{"compound": "Tb2Ni2In", "space_group": "Cmmm", "method": "r2SCAN", "shear modulus [GPa]": 38, "Young's modulus [GPa]": 99}
{"compound": "Cu2ZnSiTeS3", "space_group": "Pmn21", "method": "r2SCAN", "shear modulus [GPa]": 35, "Young's modulus [GPa]": 90}
{"compound": "HfTiN", "space_group": "Cmmm", "method": "r2SCAN", "shear modulus [GPa]": 114.1, "Young's modulus [GPa]": 289}
{"compound": "zinc-blende CuI", "method": "r2SCAN+rVV10", "shear modulus [GPa]": 15, "Young's modulus [GPa]": 42}
{"compound": "rhombohedral Zn4Te3Se", "space_group": "R3m, no. 160", "method": "r2SCAN", "shear modulus [GPa]": 26, "Young's modulus [GPa]": 67}
{"compound": "Bi2Sn4Se7", "space_group": "C2/m", "method": "r2SCAN+rVV10", "shear modulus [GPa]": 20, "Young's modulus [GPa]": 51}
{"compound": "orthorhombic FeB", "space_group": "Cmcm, no. 63", "method": "r2SCAN", "shear modulus [GPa]": 179, "Young's modulus [GPa]": 436, "experiment": "FeB (Pnma): Young's modulus = 343 GPa (298 K)"}
{"compound": "monoclinic Mn(IO3)2", "space_group": "P21, no. 4", "method": "r2SCAN+U", "shear modulus [GPa]": 19, "Young's modulus [GPa]": 47}
{"compound": "cubic Co3O4", "method": "r2SCAN", "shear modulus [GPa]": 90, "Young's modulus [GPa]": 238, "experiment": "shear modulus = 83.7 GPa (polycrystal, 295 K, resonant ultrasound spectroscopy), Young's modulus = 219 GPa (polycrystal, 295 K, resonant ultrasound spectroscopy)"}
{"compound": "MgV8O20", "space_group": "Pm", "method": "r2SCAN+rVV10", "shear modulus [GPa]": 37, "Young's modulus [GPa]": 92}
{"compound": "tetragonal Rb4Ni3F10", "space_group": "I4/mmm, no. 139", "method": "r2SCAN+U", "shear modulus [GPa]": 31, "Young's modulus [GPa]": 80}
{"compound": "rhombohedral Nb5Al2C3", "space_group": "R-3m, no. 166", "method": "PBEsol", "shear modulus [GPa]": 135, "Young's modulus [GPa]": 331}
{"compound": "hexagonal Al3BC3", "space_group": "P63/mmc, no. 194", "method": "r2SCAN", "shear modulus [GPa]": 62, "Young's modulus [GPa]": 166, "experiment": "Al3BC3 (phase not stated): shear modulus = 64 GPa (ceramic), Young's modulus = 163 GPa (ceramic)"}
{"compound": "orthorhombic RhPdSn", "space_group": "Pnma, no. 62", "method": "r2SCAN", "shear modulus [GPa]": 43, "Young's modulus [GPa]": 119}
{"compound": "orthorhombic ZrSb", "space_group": "Cmcm, no. 63", "method": "r2SCAN", "shear modulus [GPa]": 60, "Young's modulus [GPa]": 149}
{"compound": "bixbyite-type Fe2O3", "method": "r2SCAN+U", "shear modulus [GPa]": 83, "Young's modulus [GPa]": 219, "experiment": "Fe2O3 (R-3c): Young's modulus = 228 GPa (298 K); Fe2O3 (α-alumina structure, R-3c): shear modulus = 88.2 GPa (single crystal, 300 K, dislocation shear modulus from single-crystal stiffnesses, not isotropic average)"}
{"compound": "tetragonal Cd4ZnSe5", "space_group": "I-4, no. 82", "method": "r2SCAN+rVV10", "shear modulus [GPa]": 17, "Young's modulus [GPa]": 46}
{"compound": "orthorhombic V4AlSn", "space_group": "Cmmm, no. 65", "method": "r2SCAN", "shear modulus [GPa]": 81, "Young's modulus [GPa]": 196}
{"compound": "orthorhombic Mn2FeGa3", "space_group": "Cmce, no. 64", "method": "r2SCAN", "shear modulus [GPa]": 70, "Young's modulus [GPa]": 173}
{"compound": "orthorhombic Nb5GaC2", "space_group": "Immm, no. 71", "method": "r2SCAN", "shear modulus [GPa]": 81, "Young's modulus [GPa]": 217}
{"compound": "Bi3InSe6", "space_group": "R3m", "method": "r2SCAN+rVV10", "shear modulus [GPa]": 16, "Young's modulus [GPa]": 41}
{"compound": "hexagonal KPd2In3", "space_group": "P6/mmm, no. 191", "method": "r2SCAN+rVV10", "shear modulus [GPa]": 16, "Young's modulus [GPa]": 44}
{"compound": "tetragonal Ba4Fe2S4I5", "space_group": "I4/m, no. 87", "method": "r2SCAN", "shear modulus [GPa]": 15, "Young's modulus [GPa]": 38}
{"compound": "HfRhP", "space_group": "Pnma", "method": "r2SCAN", "shear modulus [GPa]": 109, "Young's modulus [GPa]": 281}
{"compound": "triclinic MnV(P2O7)2", "space_group": "P1, no. 1", "method": "r2SCAN+U", "shear modulus [GPa]": 40, "Young's modulus [GPa]": 98}
{"compound": "monoclinic In4Sb2S9", "space_group": "P21/m, no. 11", "method": "r2SCAN", "shear modulus [GPa]": 14, "Young's modulus [GPa]": 36}
{"compound": "rhombohedral Ti3MnCo4", "space_group": "R-3m, no. 166", "method": "r2SCAN", "shear modulus [GPa]": 98, "Young's modulus [GPa]": 245}
{"compound": "BaZnPF", "space_group": "P4/nmm", "method": "r2SCAN+rVV10", "shear modulus [GPa]": 36, "Young's modulus [GPa]": 91}
{"compound": "Ba3Mo2O9", "space_group": "R-3c", "method": "r2SCAN+rVV10", "shear modulus [GPa]": 34, "Young's modulus [GPa]": 90}
{"compound": "orthorhombic KLi2BO3", "space_group": "Pnma, no. 62", "method": "r2SCAN+rVV10", "shear modulus [GPa]": 23, "Young's modulus [GPa]": 62}
{"compound": "Zr7O11N2", "space_group": "P1", "method": "r2SCAN", "shear modulus [GPa]": 95, "Young's modulus [GPa]": 246}
{"compound": "orthorhombic Mg2HgSe3", "space_group": "Cmc21, no. 36", "method": "r2SCAN", "shear modulus [GPa]": 16, "Young's modulus [GPa]": 43}